First-principles data

With PET-OMat-S+D3(BJ) (machine-learned potential), we obtain for CdZnO2 in P3m1, trigonal (biaxially strained by +0.75% in the (0001) plane) a volume of 14.4 Å³/atom.
Calculations on B2 MgRh with DFT (PBE) yield a volume of 15.2 Å³/atom. In experiments on it, the volume is 14.88 Å³/atom (diffraction).
With DFT (PBE), we obtain for Fe2PI in R-3m a volume of 17.5 Å³/atom.
Calculations on GeSi3 in P2/m, monoclinic (biaxially strained by -2.4% in the (100) plane) with GFN1-xTB (tight binding) yield a volume of 21.8 Å³/atom.
With DFT (PBE), we obtain for rutile iron difluoride in P4_2/mnm, tetragonal (uniaxially strained by +1% along [100]) a volume of 12.5 Å³/atom. Experimentally, unstrained FeF2 (P42/mnm) has a volume of 12.17 Å³/atom (diffraction).
Calculations on HfNiGe2 in Pmmn, orthorhombic with WC yield a volume of 15.5 Å³/atom.
Calculations on edgarbaileyite (Hg6Si2O7) (biaxially strained by +1% in the (010) plane) with DFT (PBEsol) yield a volume of 16.9 Å³/atom. Measurements on unstrained Hg6Si2O7 (C2/m) find a volume of 16.74 Å³/atom (diffraction).
Calculations on NbW6 in C2/m, monoclinic with GFN1-xTB (tight binding) yield a volume of 16.8 Å³/atom.
Calculations on Pb2HfTaO6 in P4/mmm, tetragonal with DFT (PBEsol) yield a volume of 13.6 Å³/atom.
Calculations on ZrTiS2Se2 in P3m1, trigonal (biaxially strained by -2% in the (0001) plane) with optB88-vdW yield a volume of 22.0 Å³/atom.
With GFN1-xTB (tight binding), we obtain for RuCo2NiSi8 in P4/mmm (at 4 GPa) a volume of 14.3 Å³/atom.
With DFT (PBEsol), we obtain for In2GaAlAs4 in Cm, monoclinic a volume of 25.3 Å³/atom.